Calculations on Rb2KNi2O4 (space group Cmcm, No. 63) with r2SCAN yield a magnetic moment of 0.00 Bohr magnetons per atom.
Calculations on CrCoSi (space group Pnma, No. 62) with PBE yield a magnetic moment of 0.00 Bohr magnetons per atom.
With r2SCAN, we obtain for B11 TiAg (space group P4/nmm, No. 129) (under 1.5 GPa) (remark: doubtful) a N(E) within ~0.2 eV of EF of 0.395 states/eV per atom and a ⟨vF⟩ of 4.326 10⁵ m/s.
With MACE-MPA-0 (machine-learned potential), we obtain for Ta4Cr2N3 (space group C2/m, No. 12) a bulk modulus K of 197 GPa.
Calculations on WMoS4 (space group P-6m2, No. 187) with r²SCAN+D3(BJ) yield a cell volume per atom of 17.9 Å^3/atom.
With PBEsol, we obtain for In2PAs (space group P-4m2, No. 115) (biaxially strained by -0.8% in the (110) plane) a (110) out-of-plane strain of 0.886 %.
With PBE, we obtain for ZrSi2O6 (space group C222, No. 21) a cell volume per atom of 17.5 Å^3/atom.
With r2SCAN, we obtain for Sn2Zn3SSe4 (space group Cm) a mean bond length between the Zn site and its 6 nearest neighbours of 2.771 Å.
Calculations on KScHf2O6 (space group Amm2) with r2SCAN yield a lattice parameter a of 8.135 Å, a cell length b of 5.659 Å, a lattice parameter c of 5.918 Å, a theoretical density of 6.546 g/cc, an avg. NN distance rNN of 2.085 Å and a min. Sc–1NN distance of 1.968 Å.
With HSE06, we obtain for Mn2ZrTiO6 (space group R3, No. 146) (biaxially strained by +1.2% in the (0001) plane) (remark: not the ground state) a calculated band gap of 2.35 eV.
With PBE+D3(BJ), we obtain for Ti2CSe2 (space group I4/mmm, No. 139) (under 6 GPa) a cell volume per atom of 16.4 Å^3/atom.
With SevenNet-l3i5 (machine-learned potential), we obtain for Pb2ZrRuO6 (space group I4mm, No. 107) a cell volume per atom of 13.7 Å^3/atom.
With PBEsol, we obtain for Cd3Be3SSe5 (space group P3m1, No. 156) a CBM effective mass of 0.14 m₀.
With PBE, we obtain for InAuS3 (space group C2/c, No. 15) (biaxially strained by +2.4% in the (100) plane) a lattice parameter a of 5.331 Å, a cell length b of 12.41 Å, a lattice parameter c of 7.590 Å, a theoretical density of 5.723 g/cc, an avg. NN distance rNN of 2.426 Å and a min. In–1NN distance of 2.589 Å.
Calculations on PdNiSi4 (space group R-3m, No. 166) with PET-OMat-S (machine-learned potential) (remark: doubtful: it relaxed to a cell whose proportions differ from the given one's by over 8%) yield a C44 of 27.83 GPa.
With EAM (force field), we obtain for NiFe (space group P4mm, No. 99) (Cmm2 starting geometry) a cell volume per atom of 10.6 Å^3/atom. In experiments on NiFe (P4/mmm), the volume is 11.49 Å³/atom (diffraction).